Simulation summary

When ordered Cd₀.₂₅Zn₀.₇₅Se₀.₅Te₀.₅ (R3m) (uniaxially strained by +2.25% along [112̄0]) is calculated with PBEsol, the lowest optical phonon at the zone centre (negative if imaginary) is 27.08 cm⁻¹.

When γ-indium monoselenide (ε_biax = -2% in the (0001) plane) is calculated with r2SCAN+D3(BJ), the volume is 28.8 Å³/atom.

When Mo1 V2 (I4/mmm) is calculated with vdW-DF-cx (remark: doubtful: it includes the strain energy of another functional's geometry), the formation energy is -0.09 eV/atom.

As measured, Al1 Cu1 Ni2 (alloy, Pm-3m) has a formation enthalpy of -155.6 kJ/mol (high-temperature direct reaction calorimetry). We ran r2SCAN on Al1 Cu1 Ni2 (I4/mmm) and found that its formation energy is -0.38 eV/atom.

We ran PET-OMAD-S (machine-learned potential) on ordered SrZn₀.₅Cd₁.₅AlSi (C2) and found that its volume is 21.6 Å³/atom.

When SrCa3Pt6Zn2 (R3m) is calculated with r2SCAN, the density of states within about 0.4 eV of the Fermi level is 0.341 states/eV per atom, the highest zone-centre vibration of the computed cell is 239.1 cm⁻¹ and the energy of mixing from Ca2Pt3Zn and Sr2Pt3Zn in the R-3m structure is 4.559 meV/atom.

When Cd1 In1 P1 Se1 (R3m) is calculated with PBEsol+D3, the computed band gap is 0.38 eV.

When unstrained ZnTe (F-43m) is measured, the density is 5.72 g/cm³. When unstrained ZnTe (P63mc) is measured, a = 4.27, c = 6.99 Å (diffraction). When wurtzite ZnTe (P63mc) (+3% uniaxial strain along [0001]) is calculated with r2SCAN, the lattice constant a is 4.288 Å, the lattice constant c is 7.308 Å, the density is 5.507 g/cm³, the mean distance to the nearest neighbour is 2.654 Å, the shortest distance from Te to its first shell of neighbours is 2.654 Å and the longest distance from Te to its first shell of neighbours is 2.698 Å.

We ran M06-SX on ordered Mg₀.₅Cd₀.₂₅Zn₀.₂₅O (P4̄m2) (+1% [001] uniaxial strain, lateral dimensions fixed) and found that its computed smallest direct gap is 3.149 eV.

We ran HSE06 on ordered Mg₀.₇₅Cd₀.₂₅O (Cmmm) (P = 10 GPa) and found that its computed smallest direct gap is 4.479 eV.

We ran SOGGA on Au2 Pd1 Zn1 (P4/mmm) and found that its lowest optical phonon at the zone centre (negative if imaginary) is 77.95 cm⁻¹.

When C2 Mg1 Na2 O6 (R3̄m) is calculated with revM11, the computed band gap is 11.04 eV.

When Ru1 Zr2 (I4/mmm) is calculated with r2SCAN, the formation energy is -0.45 eV/atom.

When Al1 Au1 S2 (I4̄2d) is calculated with PET-OMAD-S (machine-learned potential) (remark: without LO-TO splitting), the highest zone-center phonon is 434 cm-1.

We ran r2SCAN+D3(BJ) on In1 S1 Sb3 Te5 (Cm) and found that its mean distance from Te to its 3 nearest neighbours is 2.977 Å.

When silver selenate (Fddd) (in the Ag₂SO₄ lattice) is calculated with GW (G0W0@r2SCAN), the computed band gap is 1.95 eV.